First-principles data

Within HSEsol, Y2ScAlO6 (P-6m2, #187) is found to have a computed direct band gap of 4.828 eV.
r-BN (R3m) was studied in DFT-r2SCAN, where its computed direct band gap equals 5.365 eV. Experiment gives BN (hexagonal (h-BN), P63/mmc) a smallest direct gap of 6.4 eV (film, 300 K, photocurrent spectroscopy).